First-principles data

formula  space group  case  theory  remark  computed bandgap energy [eV]  experiment
Ag4SiGeSe2Te4  Cm  -  HSE06  -  0.82  -
V2AlN (11-20)  P6_3/mmc  slab thickness = 5.7 Å  HSE06  -  0.00  -
Ti4CuBi2 (101)  I4/mcm  slab thickness = 8.7 Å  HISS  -  0.00  -
V3Ga2  -  (100)-oriented film, roughly 10 Å in thickness, outermost Ga sites occupied by In  HISS  -  0.00  -
MgHf2Ir3 (110)  P4/mmm  slab thickness = 8.9 Å  r2SCAN+rVV10  -  0.00  -
RbLiCd3O4  Cm  -  HSE06  -  2.12  -
Ca2ZnO3 (001)  Immm  slab thickness = 14.5 Å  HSE06  -  2.51  -
RbInBiH  P3m1  -  PBEsol+D3(BJ)  -  0.00  -
Au5Cu3  P4/mmm  (110) surface, 10.0 Å film  HSE06  -  0.00  -
Ti4VGe3  I4/mcm  (101) surface, 8.8 Å film  HSE12s  -  0.00  -
MoCr (311)  Fd-3m  slab thickness = 7.2 Å  PBEsol  -  0.00  -
SrAgIn  P-62m  -  HSE06  -  0.00  -
Hf4GeC2Bi  P-6m2  -  r2SCAN  -  0.00  -
Cs2TiF4Cl2 (010)  C2/m  slab thickness = 3.4 Å  LDA  -  3.21  -
YInCu2Sn2S6  C2  -  PBEsol  -  0.52  -
TiTaCu (100)  P4/nmm  slab thickness = 8.0 Å  r2SCAN  -  0.00  -
LaZnPS  R-3m  (11-20) surface, 10.8 Å film  HISS  -  2.22  -
AgCrP2S6  P2/c  -  rVV10  not the ground state  0.79  optical gap = 1.32 eV (300 K, absorption onset from transmission and reflection)
Cd2SnGeAs4 (100)  I-42m  slab thickness = 8.8 Å  HSE06  -  0.34  -
Sc4Zn (101)  I4/mmm  slab thickness = 6.4 Å  HSE12  -  0.00  -
AgZn2AlSe4  Pm  -  HSE06  -  1.12  -
YCoIr4  Cmmm  -  LDA  -  0.00  -
Co2Pd2Ni5 (100)  C2/m  slab thickness = 5.1 Å  PBEsol  -  0.00  -
Sr2RuH6 (110)  Fm-3m  slab thickness = 8.0 Å  HSE06  -  2.85  -